DFT results

formula & symmetry & system & lab value & theory & remark & result \\
\hline
Na$_2$CAs$_2$ & I4/mmm & - & - & DFT (PBEsol) & - & average volume per atom 31.0 Å³ per atom \\
ordered Ta$_{0.25}$Nb$_{0.75}$P & Cm & - & - & MACE-MPA-0 (machine-learned potential) & - & ΔH$_f$ -0.95 eV atom⁻¹ \\
Bi$_2$UY & P4/mmm & - & - & DFT (PBEsol) & - & frequency of the lowest Γ-point optical mode (negative values denote imaginary frequencies) 44.21 cm^-1 \\
PdUSb$_2$ & P4/nmm & - & - & HSE12 & - & net magnetization 0.00 μ_B/atom \\
Cd$_3$Ir$_4$Fe & P4/mmm & - & - & HSE06 hybrid DFT & - & frequency of the lowest Γ-point optical mode (negative values denote imaginary frequencies) 34.26 cm^-1 \\
Sn$_4$Cu$_3$Au & C2/m & -2.4% biaxial strain in the (100) plane, other dimensions held & - & r2SCAN meta-GGA & - & electronic DOS in a window of about ±0.2 eV centered on the Fermi energy 0.294 states/eV per atom; strain energy per atom 16.77 meV atom⁻¹; average in-plane stress (σ$_{xx}$ + σ$_{yy}$)/2 (tensile > 0) -5.771 GPa \\
MgPb$_4$S$_2$Se$_3$ & R$\bar{3}$m & - & - & r²SCAN+SOC & doubtful: the gap is so narrow that the bands may be inverted & average electron effective mass 0.28 m0 \\
La$_2$SeH$_4$ & R$\bar{3}$m & - & - & vdW-DF-C09 & - & ΔH$_f$ -1.14 eV atom⁻¹ \\
WCrMo & P$\bar{4}$m2 & - & - & revTPSS & - & electronic DOS in a window of about ±0.4 eV centered on the Fermi energy 1.199 states/eV per atom \\
Bi$_2$Ga$_2$Ca & P6$_3$/mmc & - & - & DFT-LDA & - & ΔH$_f$ -0.29 eV atom⁻¹ \\
CuAu$_3$ & P6$_3$/mmc & - & CuAu3 (phase not stated): formation enthalpy -16.1 kJ/mol (298 K) & rMS-RPBEl & - & ΔH$_f$ -0.04 eV atom⁻¹ \\
ordered Ti$_{1.5}$Zr$_{0.5}$InC & P$\bar{3}$m1 & - & - & DFT (PBEsol) & - & theoretical electronic band gap 0.00 eV \\
W$_3$CrTa$_4$N$_4$ & I4mm & - & - & PBEsol+DMFT & - & largest persistent d-electron local moment in the paramagnet 0.099 Bohr magnetons; instantaneous d-shell moment (maximum over sites) 1.841 Bohr magnetons; quasi-particle mass in units of the bare band mass 1.056 \\
NbBi$_2$KS$_6$ & C2/m & - & - & HSE06 hybrid DFT & - & theoretical electronic band gap 1.31 eV \\
Ti6SiC2 & P-6 & - & - & DFT (PBEsol) & - & ΔH$_f$ -0.57 eV atom⁻¹ \\
TlKI$_2$ & R$\bar{3}$m & at 4 GPa & - & r2SCAN meta-GGA & - & theoretical electronic band gap 3.29 eV \\
TaS$_2$H & R3m & - & - & r²SCAN+D3(BJ) & - & ΔH$_f$ -1.07 eV atom⁻¹ \\
TaW2 & Cmmm & - & - & r2SCAN meta-GGA & - & electronic DOS in a window of about ±0.2 eV centered on the Fermi energy 0.424 states/eV per atom \\
CoBaO$_2$H & P4/mmm & - & - & sX-LDA & - & net magnetization 0.40 μ_B/atom \\
NbGaBa$_2$O$_6$ & P4/mmm & -2.4% uniaxial strain along [100] & - & DFT (PBEsol) & - & frequency of the lowest Γ-point optical mode (negative values denote imaginary frequencies) -155.1 cm^-1 \\
MoCr$_2$S$_2$Se$_4$ & P3m1 & - & - & rVV10 & - & average volume per atom 19.8 Å³ per atom \\
NbYPb$_2$O$_6$ & C2/m & +2.4% biaxial strain in the (001) plane & - & HSE06 hybrid DFT & - & lattice parameter a 10.23 Å; cell length b 5.984 Å; lattice parameter c 5.884 Å; D$_{calc}$ 7.888 g/cc; mean NN distance 2.141 Å; minimum first-shell coordination distance d$_{min}$ of Y 2.260 Å \\
Sr$_3$Ga$_3$Ge$_2$TaO$_{14}$ & P321 & +2% biaxial strain in the (0001) plane & - & r2SCAN meta-GGA & - & strain energy per atom 5.357 meV atom⁻¹; average in-plane stress (σ$_{xx}$ + σ$_{yy}$)/2 (tensile > 0) 3.066 GPa \\
Cd$_6$BeTe$_7$ & R3 & - & - & r2SCAN meta-GGA & - & elastic Debye temperature θ$_D$ 177.8 K \\
Sc$_2$YLa$_3$O$_6$ & C2/m & +1% uniaxial strain along [001] & - & r2SCAN meta-GGA & - & average volume per atom 20.0 Å³ per atom \\
hexagonal hafnium diboride & - & - & volume 9.90 Å³/atom (diffraction) & DFT (PBEsol) & - & average volume per atom 9.7 Å³ per atom \\
C$_{20}$H$_{14}$N$_2$S$_6$ & P2$_1$/c & at 3 GPa & C20H14N2S6 (P21/c) at ambient pressure: volume 12.11 Å³/atom (271 K, diffraction) & r²SCAN+D3(BJ)-ATM & doubtful: the cell isn't fully relaxed & average volume per atom 10.2 Å³ per atom \\
HgPb$_4$Te$_5$ & I4/mmm & -1% biaxial strain in the (001) plane & - & PET-MAD-S 1.6 (machine-learned potential) & - & average volume per atom 33.4 Å³ per atom \\
nickel oxide & Fm$\bar{3}$m & +1.6% biaxial strain in the (001) plane & unstrained NiO (Fm-3m): volume 9.12 Å³/atom (diffraction) & SevenNet-0 (machine-learned potential) & not the ground state & average volume per atom 9.6 Å³ per atom \\
C10H4N2S2 & P-1 & - & volume 12.78 Å³/atom (173 K, diffraction) & PET-OMAD-S+D3(BJ) (machine-learned potential) & - & average volume per atom 11.7 Å³ per atom \\
H$_4$PbNCl$_3$ & R3 & - & - & r2SCAN meta-GGA & - & average electron effective mass 0.52 m0 \\
CuPt$_5$Ni$_4$ & P4/mmm & - & - & r2SCAN meta-GGA & - & average volume per atom 13.2 Å³ per atom \\